MgIr2 (space group P63/mmc) by a learned potential, quasi-harmonic to first order, on a structure that the potential relaxed and DFT didn't -> average linear thermal expansion coefficient at room temperature (machine-learning potential) 7.3 ×10⁻⁶ K⁻¹, average linear CTE (300–1000 K, MLIP) 7.6 ×10⁻⁶ K⁻¹, MLIP-predicted mode-averaged Gruneisen parameter at room temperature 1.89, thermal pressure coefficient αK_T at room temperature (MLIP) 4.62 MPa/K, linear thermal expansion coefficient along the a axis at room temperature from a machine-learning potential 7.5 ×10⁻⁶ K⁻¹, linear thermal expansion coefficient along the b axis at room temperature from a machine-learned potential 7.5 ×10⁻⁶ K⁻¹
Br6 Li2 Pd1 (space group P$\bar{3}$1m, trigonal) by rev-vdW-DF2 -> heat of formation -0.86 eV atom⁻¹
Ac3 Pt5 (space group P$\bar{6}$2m, hexagonal) by DFT-PBEsol -> twice the first moment of the Eliashberg function α²F(ω) 24 meV², logarithmic average phonon frequency ω$_{log}$ 8.1 meV
Cu2 Mg2 Se3 (space group R$\bar{3}$m, rhombohedral) by an optimally tuned hybrid with spin-orbit coupling -> theoretical VBM–CBM gap 2.60 eV
Co2 Cs1 S6 Ta1 (space group P$\bar{3}$1m, trigonal) by DFT-r2SCAN -> net magnetization 0.00 μB/atom
H4 Ni1 Ti3 (space group P4/mmm, tetragonal) by DFT-r2SCAN -> heat of formation -0.47 eV atom⁻¹
NaAuF4 (space group I4/mcm), temperature: 300 by DFT-r2SCAN -> phonon thermal conductivity κ$_{ph}$ in the direction where it is highest, from the Boltzmann equation with r2SCAN at room temperature 1.64 W/(m K), κ$_{lat}$ along the lowest-conductivity axis (T = 300 K, BTE, r²SCAN) 1.49 W/(m K), ratio of κ$_L$ in the most conductive direction to that in the least conductive at room temperature (Boltzmann transport, r²SCAN) 1.11, direction-averaged phonon thermal conductivity of the isotopically pure crystal at room temperature from the Boltzmann transport equation with r2SCAN 1.54 W/(m K), average frequency-normalised phonon linewidth at room temperature (Boltzmann transport, r2SCAN) 5.1 %, ratio of coherence conductivity κ$_c$ to total lattice thermal conductivity κ$_L$ at room temperature (BTE with the r2SCAN functional) 16 %
Cu1 S3 Sc1 Sr1 (space group Cmcm, orthorhombic) by r²SCAN with independent particles and HSE06's gap, where absorption reaches 1 per μm (remark: by direct transitions alone, 0.66 eV above the indirect gap) -> threshold energy hν for an absorption coefficient of 1 per micron 2.54 eV
Cr1 H4 V1 (space group P4/mmm, tetragonal) by DFT-r2SCAN -> theoretical VBM–CBM gap 0.00 eV
F1 O7 Ta3 (space group Pmmn, orthorhombic) by DFT-r2SCAN -> ε$_∞$ 5.02
Ca7 Mg5 O24 Te4 (space group R3, rhombohedral) by DFT-r2SCAN (remark: without LO-TO splitting) -> highest Γ-point phonon frequency 770 cm⁻¹
Mo2 Se6 W1 (space group P$\bar{6}$m2, hexagonal) by r²SCAN+D4 -> heat of formation -0.70 eV atom⁻¹
LiAu2Bi (space group Cmcm) by DFT-r2SCAN -> ρ 12.68 g/cm³, formation energy with respect to competing phases 60 meV/atom, atomization energy per atom 2.95 eV atom⁻¹, density of states at the Fermi energy 0.34 per eV per atom
SrHg2Cd2 (space group I4/mmm) by r²SCAN+rVV10 -> chroma C* 6, lightness L* 82, CIELAB a* -6, b* component in CIE L*a*b* color space 0.00, minimum ħω_p over polarizations 6.29 eV, solar absorptivity of a planar surface 28 %
Cr1 Nb1 P1 (space group Pnma, orthorhombic) by DFT-r2SCAN -> maximum local magnetic moment 1.78 μB, μ$_{0M}$ 0.53 T, magnitude of the spin polarisation of the Fermi-level density of states 3 %, FM stabilisation energy against the most favourable competing order 37 meV per magnetic atom
NaInSe2 (space group I-42d) by DFT-r2SCAN -> ρ 4.04 g/cm³, formation energy with respect to competing phases 9 meV/atom, atomization energy per atom 3.14 eV atom⁻¹
H1 Hf1 (space group P$\bar{3}$m1, trigonal) by DFT-r2SCAN -> heat of formation -0.34 eV atom⁻¹
Ag2ZnCl6 (space group C2) by r²SCAN+rVV10 -> net magnetization 0.00 μB/atom
NaHgF3 (space group R3c) by r²SCAN, with polar phonons by Feynman's polaron -> electron large-polaron effective mass 0.954 m_0
Br1 I1 Si1 (space group Pnma, orthorhombic) by r²SCAN+D4 -> lowest optical phonon frequency 12 cm⁻¹, wavenumber of the highest vibrational mode at the Brillouin zone center with TO–LO splitting 520 cm⁻¹, total bandwidth of hyperbolic dispersion 46 cm⁻¹, lowest polar transverse optical phonon frequency ω$_{TO}$ 70 cm⁻¹
CaVO2N (space group P4mm) by DFT-r2SCAN -> ρ 3.80 g/cm³, atomization energy per atom 5.82 eV atom⁻¹
RaBaZnN2 (space group P4/mmm) by r²SCAN+rVV10 -> ρ 6.57 g/cm³, formation energy with respect to competing phases 7 meV/atom, atomization energy per atom 3.61 eV atom⁻¹
ordered Zr$_{0.5}$Ti$_{0.5}$O$_2$ (space group Pca2$_1$, orthorhombic) by DFT-HSE06 -> theoretical VBM–CBM gap 4.64 eV [observed: Zr0.5Ti0.5O2 (alloy, Pbcn): band gap 3.65 eV (diffuse reflectance at room temperature)]
InGaTe5 (space group I-4) by r²SCAN+rVV10 (remark: without LO-TO splitting) -> highest Γ-point phonon frequency 215 cm⁻¹
ordered Na$_{0.5}$Li$_{0.5}$Cl (space group P4/mmm, tetragonal) by r²SCAN, of the electrons alone, at long wavelengths -> refractive index (RI) 1.605, optical birefringence 0.000
Cu2 Mg3 Sn3 (space group Imm2, orthorhombic), compare: mixture by RPBE -> electronic band gap from the Hammer–Hansen–Nørskov (RPBE) functional 0.00 eV
Bi1 Br3 Li2 Se1 (space group P3m1, trigonal) by r²SCAN+D4 -> heat of formation -1.24 eV atom⁻¹
Al1 Ga1 Lu1 Si2 (space group P3m1, trigonal) by DFT-r2SCAN -> V/N 19.3 Å^3/atom
BaZnO2 (space group P3121) by DD-r²SCANH with spin-orbit coupling -> theoretical VBM–CBM gap 5.00 eV
Pd2SeI2 (space group I-4m2) by r²SCAN+rVV10 -> V/N 28.2 Å^3/atom
Ir2FeAl (space group P4/mmm) by DFT-r2SCAN -> net magnetization 0.00 μB/atom
Li2CN2 (space group R-3m) by DFT-r2SCAN -> net magnetization 0.00 μB/atom